We ran DFT-HSE06 on molybdenum dioxide (MoO2) (P42/mnm) (cell parameters taken from VO2) (remark: without LO-TO splitting) and found that its top optical phonon is 896 cm⁻¹. In the lab, MoO2 (monoclinic, P21/c) shows a highest zone-centre phonon of 740 cm⁻¹ (film, Raman spectroscopy).
We ran DFT-r2SCAN on Al2B3N5 (I-4m2) (external pressure of 4 GPa) (remark: without LO-TO splitting) and found that its top optical phonon is 1157 cm⁻¹.